WNbSiC$_3$ (P3m1, no. 156), -0.8% biaxial strain in the (10-10) plane by DFT-HSE06 -> cell volume per atom 12.1 Å³/atom
NiCu$_5$Pt$_2$ (I4/mmm, no. 139), +2% biaxial strain in the (100) plane by EAM (force field) -> cell volume per atom 12.0 Å³/atom
K$_2$Cs$_2$OBr$_2$ (I4/mmm, no. 139) by DFT-HSE06 (remark: doubtful: two programs disagree under PBEsol) -> c lattice constant 18.14 Å
In$_4$BAs$_5$ (Imm2, no. 44) by DFT-HSE06 -> m$_e$* 0.04 m_e
BaKSb (P6$_3$/mmc, no. 194) by DFT-PBEsol (remark: without LO-TO splitting) -> ω$_{max}$(Γ) 177 1/cm
gamma-TaNO, -0.8% biaxial strain in the (001) plane by DFT-PBEsol (remark: without LO-TO splitting) -> ω$_{max}$(Γ) 967 1/cm [measured: unstrained TaNO (P21/c): highest zone-centre phonon 835 cm⁻¹ (powder, Raman at ambient conditions)]
Cu$_2$SrGe (R$\bar{3}$m, no. 166), on the lattice of SrCu2Sn by DFT-r2SCAN -> mean nearest-neighbour distance 2.691 Å, mean Ge-site bond distance (CN = 6) 2.597 Å
PbBePAs (I2$_1$2$_1$2$_1$, no. 24) by DFT-HSE06 -> calculated bandgap 0.43 eV
AgTlGeH6 (P312) by SevenNet-l3i5 (machine-learned potential) -> wavenumber of the lowest-lying optical phonon at the Brillouin zone centre (negative if imaginary) -96.55 1/cm
InAg$_2$Cu (I4/mmm, no. 139) by DFT-r2SCAN -> cell volume per atom 16.9 Å³/atom
Sr$_5$BaS$_2$Se$_4$ (Cm, no. 8) by DFT-r2SCAN -> hole eff. mass (directional harmonic avg.) 0.521 m_e, mixing energy relative to Ba$_3$SSe$_2$ and Sr$_3$SSe$_2$ in the P$\bar{3}$m1 structure 8.933 meV/atom
ThAg$_2$Rb$_2$O$_4$ (C2/m, no. 12), on the lattice of Rb2Na2ThO4 by DFT-r2SCAN (remark: without LO-TO splitting) -> ω$_{max}$(Γ) 540 1/cm
Rh$_3$Sc$_2$Ca (P4/mmm, no. 123) by HSE12s -> cell volume per atom 17.5 Å³/atom
Pb$_3$GeO (Imma, no. 74) by MACE-MPA-0 (machine-learned potential) -> wavenumber of the lowest-lying optical phonon at the Brillouin zone centre (negative if imaginary) -113.7 1/cm
SnPdTe (F$\bar{4}$3m, no. 216) by DFT-PBEsol -> K$_0$ 85 GPa
Cu$_2$SrTe$_2$ (I4/mmm, no. 139) by PET-MAD-S 1.6 (machine-learned potential) -> wavenumber of the lowest-lying optical phonon at the Brillouin zone centre (negative if imaginary) 45.23 1/cm
HgPtNbLi (F$\bar{4}$3m, no. 216) by DFT-PBEsol (remark: doubtful) -> mean high-frequency relative permittivity 26.97, long-wavelength index of refraction (isotropic average) 5.193
Al$_4$GeHfO$_{10}$ (Amm2, no. 38), at 5 GPa by DFT-PBEsol (remark: without LO-TO splitting) -> ω$_{max}$(Γ) 896 1/cm
Sn3PbSSe2Te (Pmm2) by DFT-PBEsol -> calculated bandgap 0.00 eV
Rh$_2$CaGeP (I4mm, no. 107), on the lattice of BaRh2GeP by DFT-HSE06 -> density of states within about 0.2 eV of the Fermi energy 0.273 states/eV per atom
Ta$_3$CN$_2$ (Amm2, no. 38) by vdW-DF2 -> cell volume per atom 12.5 Å³/atom
ordered BaHf$_{0.5}$Zr$_{0.5}$O$_3$ (P4/mmm, no. 123), -1.6% biaxial strain in the (001) plane by DFT-r2SCAN (remark: without LO-TO splitting) -> ω$_{max}$(Γ) 841 1/cm
SrMg$_3$ (Fm$\bar{3}$m, no. 225) by PET-OMAD-S (machine-learned potential) -> K$_0$ 27 GPa
CuLi$_3$Cl$_4$ (I$\bar{4}$2m, no. 121) by DFT-HSE06 -> calculated min. direct gap 4.608 eV
IrY$_2$Si (Amm2, no. 38), -2% uniaxial strain along [001] by mBEEF -> density of states within about 0.2 eV of the Fermi energy 0.661 states/eV per atom, ⟨v$_F$⟩ 3.361 10⁵ m/s
Rh$_2$MnSb (Fm$\bar{3}$m, no. 225), on the lattice of MnCo2Sb by DFT-r2SCAN (remark: without LO-TO splitting) -> ω$_{max}$(Γ) 280 1/cm
Sn4TiS4Se6 (P3m1) by rVV10 (remark: without LO-TO splitting) -> ω$_{max}$(Γ) 307 1/cm
Au$_2$Nb (I4/mmm, no. 139) by MACE-MPA-0 (machine-learned potential) -> K$_0$ 162 GPa
GaFe$_5$ (Cmmm, no. 65), -1.6% biaxial strain in the (001) plane by DFT-HSE06 -> density of states within about 0.2 eV of the Fermi energy 0.313 states/eV per atom, spin polarisation of the electronic states near the Fermi level -30.84 %, largest local magnetic moment (spin contribution) 3.063 μB, elastic strain energy 2.842 meV/atom, avg. in-plane stress (+ = tension) -1.962 GPa
ScY$_3$O$_6$ (R$\bar{3}$, no. 148), -1% uniaxial strain along [11-20] by DFT-r2SCAN -> cell volume per atom 14.1 Å³/atom
AlGa3PAsSb2 (Pm) by SevenNet-0 (machine-learned potential) -> isotropic aggregate V$_P$ 4.026 km s⁻¹, polycrystalline transverse sound velocity 2.026 km s⁻¹, Debye temperature Θ$_D$ from the average sound velocity 228.9 K
triclinic AlSnRbF6 (P1) by DD-r²SCANH -> calculated bandgap 8.13 eV